Within SevenNet-l3i5 (machine-learned potential), Si<sub>2</sub>GeSn (R3m, #160) is found to have a cell volume per atom of 25 Å^3/atom.

Nb<sub>4</sub>VN<sub>5</sub> (I4/mmm, #139) was studied in PET-OMat-S (machine-learned potential), where its cell volume per atom equals 11 Å^3/atom.

Within PET-MAD-S 1.6 (machine-learned potential), LiBiPb<sub>2</sub>O<sub>6</sub> (R3, #146) (under biaxial strain of -0.5% in the (0001) plane) is found to have a cell volume per atom of 14 Å^3/atom.

Within DFT (PBEsol), ZrMo<sub>3</sub>N<sub>4</sub> (P-3m1, #164) is found to have a cell volume per atom of 10 Å^3/atom.

Within SevenNet-l3i5 (machine-learned potential), ScPb<sub>2</sub>BiO<sub>6</sub> (Amm2, #38) is found to have a cell volume per atom of 15 Å^3/atom.

Within PBE+U, CdCrGeO5 (C2/c) is found to have a cell volume per atom of 12 Å^3/atom.

Within MACE-MPA-0 (machine-learned potential), InAl<sub>2</sub>Sb<sub>3</sub> (P3m1, #156) is found to have a cell volume per atom of 32 Å^3/atom.

C15 NbCo2 (Fd-3m) (+1% biaxial strain in the (001) plane) was studied in PET-MAD-S 1.6 (machine-learned potential), where its cell volume per atom equals 12 Å^3/atom. When unstrained NbCo2 (Fd-3m) is measured, the volume is 12.95 Å³/atom (diffraction).

TlTaS<sub>3</sub> (Pnma, #62) was studied in MACE-MPA-0 (machine-learned potential) (remark: doubtful: it relaxed to a cell whose proportions differ from the given one's by over 8%), where its cell volume per atom equals 24 Å^3/atom. As measured, it has a volume of 22.97 Å³/atom (diffraction).

Pb<sub>2</sub>ZrSnO<sub>6</sub> (I4mm, #107) was studied in SevenNet-0 (machine-learned potential), where its cell volume per atom equals 15 Å^3/atom.

MgTi<sub>2</sub>O<sub>4</sub> spinel (Fd-3m, #227) (at 2.5 GPa) was studied in GFN1-xTB (tight binding), where its cell volume per atom equals 9 Å^3/atom.

Ti<sub>3</sub>NbCo<sub>12</sub> (Cmmm, #65) was studied in DFT (PBEsol), where its cell volume per atom equals 11 Å^3/atom.

Pb2Si3C3Sn2 (R3m) (at 16 GPa) was studied in DFT-LDA, where its cell volume per atom equals 15 Å^3/atom.

Within PET-OMat-S+D3(BJ) (machine-learned potential), LaNbO<sub>4</sub> (P-4m2, #115) is found to have a cell volume per atom of 13 Å^3/atom. In the lab, LaNbO4 (C2/c) shows a volume of 13.85 Å³/atom (diffraction).

ThPtPb (P-62m, #189) was studied in PET-OMat-S (machine-learned potential), where its cell volume per atom equals 25 Å^3/atom.

ZrTaNb<sub>4</sub>N<sub>6</sub> (C2/m, #12) (under biaxial strain of +2% in the (100) plane) was studied in DFT (PBEsol), where its cell volume per atom equals 11 Å^3/atom.